Simulation summary

BaGa₂O₄ (space group Cm) was studied in hybrid DFT (HSE06), where its net magnetic moment μ equals 0.00 μ_B/atom.
Within r²SCAN+U, NaMnF₃ (space group R3c) is found to have a mean atomic volume of 13.0 Å³ per atom. Experiment gives NaMnF3 (Pnma) a volume of 12.76 Å³/atom (diffraction).
Within DFT (r2SCAN), Rh₂FeGe (space group I4/mmm) is found to have a max. atomic moment of 3.32 Bohr magnetons, a saturation magnetic polarisation Js of 0.89 T, an unsigned degree of spin polarisation at EF of 5 % and a ferromagnetic stabilization energy relative to the lowest competing magnetic order of 96 meV per magnetic atom. In the lab, Rh2FeGe (L21 type, tetragonally distorted, I4/mmm) shows a saturation moment per atom of 0.547 μB (77 K, in 3 kOe field, may be unsaturated).
Within DFT (r2SCAN), LiRhF₄ (space group P2₁/c) is found to have a ρ of 4.70 g/cm3, a formation energy with respect to competing phases of 13 meV per atom and an energy of cohesion of 4.02 eV per atom.
Within hybrid DFT (HSE06), Ba₂Pb(PO₄)₂ (space group R3̄m) is found to have a computed smallest direct gap of 5.96 eV.
Within r²SCAN+rVV10, SrO₂ (space group Pnma) is found to have an enthalpy of formation of -2.14 eV per atom. Measurements on SrO2 (I4/mmm) find a formation enthalpy of -640 kJ/mol (298 K).
Within DFT (r2SCAN), MgAuAl (space group Pnma) is found to have an integrated solar absorptance A_sol of an optically flat surface of 28 %, a plasmonic quality factor −ε1/ε2 at 250 nm of 1.24, a reflectivity at 250 nm of 61 %, a visible light transmittance of a film 10 nm thick of 27 % and a variation of reflectance R with polarisation at 250 nm of 4 points.
antifluorite Li2S (space group Fm-3m) was studied in derived from a calculation of masses (PBEsol's bands fitted to HSE06's, without spin-orbit coupling), where its HSE06-calculated limited DOS effective mass of electrons equals 0.84 m_0.
KCu₂Sb₄ (space group C2/c) (no spin) was studied in r²SCAN+rVV10, where its ρ equals 5.46 g/cm3, its energy of cohesion equals 3.00 eV per atom and its density of states at the Fermi level equals 0.249 per eV per atom.
scheelite-type LuAsO₄ was studied in PBE0, where its enthalpy of formation equals -2.45 eV per atom.
Within r²SCAN+rVV10, PdSeS (space group P2₁) is found to have an enthalpy of formation of -0.32 eV per atom.
TaPtIn (space group F4̄3m) was studied in DFT (r2SCAN), where its enthalpy of formation equals -0.51 eV per atom.
Within hybrid DFT (HSE06), Na₃PO₂S₂ (space group Cmc2₁) is found to have a computed band gap of 4.08 eV.
HfTaTe (space group P4/nmm) was studied in optB86b-vdW, where its ρ equals 11.85 g/cm3, its formation energy with respect to competing phases equals 26 meV per atom and its density of states at the Fermi level equals 0.69 per eV per atom.
Within DFT (r2SCAN), Li₃NbO₄ (space group Pmn2₁) is found to have a K0 of 63 GPa.
Within hybrid DFT (HSE06), BaSn(BO3)2 (space group R-3) is found to have a computed smallest direct gap of 6.00 eV.
RbSb (space group P2₁2₁2₁) was studied in r²SCAN+rVV10, where its ρ equals 4.11 g/cm3, its formation energy with respect to competing phases equals -41 meV per atom and its energy of cohesion equals 2.38 eV per atom. As measured, RbSb (P212121) has a density of 4.08 g/cm³ (X-ray).
Lu₄NH₄ (space group P3̄m1) was studied in r²SCAN+rVV10, where its integrated solar absorptance A_sol of an optically flat surface equals 54 %, its plasmonic quality factor −ε1/ε2 at 633 nm equals 0.29, its reflectivity at 633 nm equals 38 %, its visible light transmittance of a film 10 nm thick equals 64 % and its variation of reflectance R with polarisation at 633 nm equals 33 points.
KYS₂ (space group R3̄m) (temperature: 300) was studied in DFT (r2SCAN), where its lattice thermal conductivity along the most conductive direction at room temperature (BTE, r2SCAN) equals 6.10 W m-1 K-1, its direction-averaged phonon thermal conductivity of the isotopically pure crystal at room temperature from the Boltzmann transport equation with r2SCAN equals 5.12 W m-1 K-1, its four-phonon scattering fraction for heat-carrying modes at room temperature from the Boltzmann transport equation with r2SCAN equals 8 % and its phonon MFP at 50% of cumulative κL at room temperature from the Boltzmann transport equation with r2SCAN equals 21.2 nm.
Within DFT (r2SCAN), Cs2HfF6 (space group Amm2) is found to have a mean atomic volume of 19.2 Å³ per atom. As measured, Cs2HfF6 (P-3m1) has a volume of 19.65 Å³/atom (diffraction).
CsBaAuHg3 (space group P3m1) was studied in DFT (PBEsol), where its computed band gap equals 0.00 eV.
Hg₃I (space group I4/mmm) was studied in r²SCAN+rVV10, where its integrated solar absorptance A_sol of an optically flat surface equals 62 %, its plasmonic quality factor −ε1/ε2 at 633 nm equals 0.00, its reflectivity at 633 nm equals 44 %, its visible light transmittance of a film 10 nm thick equals 28 %, its variation of reflectance R with polarisation at 633 nm equals 0 points and its middle principal plasma frequency normalised by the highest equals 1.
Within anisotropic Eliashberg theory in PBEsol, Ti₂B₂N (space group R3̄m) is found to have an anisotropic Eliashberg Tc of 6.9 K.
Within DFT (r2SCAN), RbSbO₂ (space group C2/c) is found to have a mh* along the heaviest direction of 16.59 m_0, a splitting between the top two valence bands at the VBM of 1.21 eV, a minimum CB to CB+1 separation ΔE_min around the CBM of 1.45 eV and a minimum energy spacing between the highest and second-highest valence bands near the band edge of 0.96 eV.